Calculated properties

GeO2 (I41/amd)
functional: r²SCAN shifted to the HSE06 gap
refractive index at 589 nm (across c): 1.86
refractive index at 589 nm (along c): 1.90
experiment: GeO2 (P3121): refractive index 1.735 (at 589 nm, along c, polarizing microscope); GeO2 (α-quartz type, P3121): refractive index 1.695 (in the basal plane)

BaGa₂Ge₂O₈ (C2/c, No. 15)
functional: r2SCAN
formation energy: -2.2 eV/atom

BiInF₆ (R3̄, No. 148)
functional: r2SCAN
gap slope with pressure: 78.4 meV/GPa
calculated gap slope with log volume: -0.52 eV
calculated least direct gap slope with log volume: 0.05 eV
hydrostatic bulk modulus: 6.6 GPa

Ni₃Zn (Pmmn, No. 59)
functional: r2SCAN
unscreened plasma energy of free electrons: 5.22 eV
least unscreened plasma energy over polarisations: 4.70 eV
lowest plasmon: 13.14 eV
plasmonic quality −ε1/ε2 at 633 nm: 0.65
sunlight absorbed by an opaque piece: 31 %
daylight through a 10 nm film: 25 %

TlMnAsI6 (P312)
functional: r²SCAN+U+rVV10
electrons per atom (filled shells, Tl 6s): 2.0
band centre from the valence band top (filled shells, Tl 6s): -4.18 eV
electrons per atom (filled shells, Tl 6p): 1.0
electrons per atom (filled shells, Mn 3d): 5.3
band centre from the valence band top (filled shells, Mn 3d): -3.90 eV
electrons per atom (filled shells, As 4s): 2.0

C₁₀H₁₂Br₄CoN₂ (P1̄, No. 2)
functional: HSE06
calculated band gap: 3.6 eV

CoRh₅ (P4/mmm, No. 123)
functional: r2SCAN
states at the Fermi level per eV per atom of its element (Co 3d): 0.87
states at the Fermi level per eV per atom of its element (Rh 4d): 1.13

ScMgCuAg (F4̄3m, No. 216)
functional: r2SCAN
formation energy: -0.2 eV/atom

La₄O₄ICl₃ (P4mm, No. 99)
functional: HSE06
calculated least direct gap: 4.82 eV
calculated band gap with spin-orbit coupling: 4.49 eV
calculated least direct gap with spin-orbit coupling: 4.49 eV

Zr₆ON₅ (C2/m, No. 12)
functional: r2SCAN
elastic constant (C46): 45.7 GPa

La₂MgPt₃Sn₄ (P4̄m2, No. 115)
functional: r2SCAN
quadrupole coupling size (Mg): 3.84 MHz
highest NQR line (Mg): 1.15 MHz

C₈H₁₆BrCoN₄O₅ (P2₁/m, No. 11)
functional: r²SCAN+rVV10
formation energy: -0.3 eV/atom

ScCo₃Ge₂ (P6/mmm, No. 191)
functional: r2SCAN
mean Bader charge (Sc): 1.64 e
mean Bader charge (Co): -0.36 e
mean Bader charge (Ge): -0.28 e

Mo2Co3Si (P63/mmc)
functional: r2SCAN
magnetic moment: 0.1 μB/atom

SrNiSn (P4/nmm, No. 129)
functional: HSE06
calculated band gap: 0.0 eV

Ag₂IrBr₆ (P3̄1m, No. 162)
functional: r²SCAN+rVV10
nearest neighbours (Ir–Br): 2.49 Å
nearest neighbours (Ag–Br): 2.80 Å

Zr2MnSi2 (P4/mbm)
functional: r2SCAN
field gradient Vzz (Zr): -2.52 ×10²¹ V/m²
field gradient's asymmetry (Zr): 0.88
quadrupole coupling size (Zr): 10.7 MHz
highest NQR line (Zr): 2.89 MHz
field gradient Vzz (Mn): -0.69 ×10²¹ V/m²
field gradient's asymmetry (Mn): 0.00

BaCaGeSe₄ (P2₁/m, No. 11)
functional: r²SCAN+rVV10
gap slope with pressure: -30.8 meV/GPa
calculated gap slope with log volume: 1.07 eV
calculated least direct gap slope with log volume: 0.13 eV
hydrostatic bulk modulus: 34.9 GPa

Y3Mg3RhPtCu (P-6)
functional: r2SCAN
states at the Fermi level per eV per atom of its element (Y 4d): 1.28
states at the Fermi level per eV per atom of its element (Rh 4d): 0.37
states at the Fermi level per eV per atom of its element (Pt 5d): 0.15
states at the Fermi level per eV per atom of its element (Cu 3d): 0.097

Li₂CeSnS₄ (P2/m, No. 10)
functional: r2SCAN
sizes of spin moments (with spin-orbit coupling, Ce): 0.74 μB
net spin moment (with spin-orbit coupling): 0.69 μB per formula unit

inverse spinel Mg₂SnO₄ (Imma, No. 74)
functional: r2SCAN
mean Bader basin volume (Mg): 5.0 Å³
mean Bader basin volume (Sn): 9.8 Å³
mean Bader basin volume (O): 15.2 Å³

RbRuS₂ (C2/c, No. 15)
functional: r²SCAN+rVV10
energy above hull: 94 meV/atom
cohesive energy: 4.20 eV/atom
density: 4.07 g/cm³

NiCoS₄ (P2₁/c, No. 14)
functional: r2SCAN
resistivity times mean free path along worst axis: 73.0 ×10⁻¹⁶ Ω m²
spin polarisation of current: 100 %

RbMnO₄ (Pnma, No. 62)
functional: r2SCAN
nearest neighbours (Mn–O): 1.59 Å
nearest neighbours (Rb–O): 2.96 Å